Computed values

Compound	Symmetry	lab value	Theory	Result
Cd3Br2F4	R-3m	-	HSE06	calculated smallest direct gap 3.33 eV
Mg2Ag2Al	I4mm	-	r2SCAN	density ρ 5.45 g cm⁻³; E_hull (compound itself excluded from the hull) 49 meV atom⁻¹; energy of cohesion 2.67 eV per atom; density of states at the Fermi energy 0.24 per eV per atom
DyPd2Cd	Fm-3m	-	a learned potential, quasi-harmonic to first order, on a structure that the potential relaxed and DFT didn't	coefficient of linear thermal expansion parallel to c at 300 K (machine learning force field) 14.6 ppm/K
Pb4TeBr6	Cm	-	r2SCAN+rVV10	volume 31.2 Å³ per atom
Nb2O5	P2/m	Nb2O5 (C2/c): volume 11.91 Å³/atom (diffraction); Nb2O5 (phase not stated): formation enthalpy -463.2 kcal/mol (298 K)	a learned potential, on a structure that the potential relaxed and DFT didn't	MLIP-relaxed volume (no DFT relaxation) 12.05 Å³ per atom; MLIP formation energy (MLIP-relaxed structure, no DFT relaxation) -2.811 eV per atom; machine-learned force field energy above the hull of competing phases (MLFF-optimised geometry, not optimised by DFT) 45 meV atom⁻¹
Li2Cd2GePo5	C2	-	HSE06	calculated smallest direct gap 0.84 eV; density ρ 6.42 g cm⁻³; E_hull (compound itself excluded from the hull) 51 meV atom⁻¹
BiPSe2S2	P-1	-	r2SCAN+D4	net spin moment 0.00 μ_B/atom
antifluorite Rb2Se	Fm-3m	-	HSE06	calculated energy band gap 2.67 eV